Computed values

Formula	Space group	expt.	Method	Result
zircon TbVO4	-	volume 13.44 Å³/atom (diffraction)	DFT (r2SCAN)	cell volume per atom 13.4 Å³/atom
Li3FeSe2I2	P-4m2	-	hybrid DFT (HSE06)	calculated VBM–CBM gap 2.12 eV